| Compound | Space group | Functional | Volume [Å³ per atom] | measured |
|---|---|---|---|---|
| Er2Fe2Tl | Cmmm | r2SCAN | 20.9 | - |
| Li6O(O2)2 | P-3m1 | r2SCAN | 8.5 | - |
| RaBaMgH6 | P3m1 | r2SCAN | 14.7 | - |
| Ge3Si2Te5 | Cm | r2SCAN+D4 | 27.2 | - |
| YCo3 | R-3m | PBE | 14.6 | volume 14.77 Å³/atom (diffraction) |
| 2H-BaMnO3 | P63/mmc | r2SCAN+U | 13.7 | volume 13.54 Å³/atom (diffraction) |
| Sm3Y2Pd2Sb | I-42m | r2SCAN | 26.5 | - |
| NaPt3B | Pm-3m | r2SCAN+rVV10 | 14.6 | NaPt3B (P6/mmm): volume 14.67 Å³/atom (diffraction) |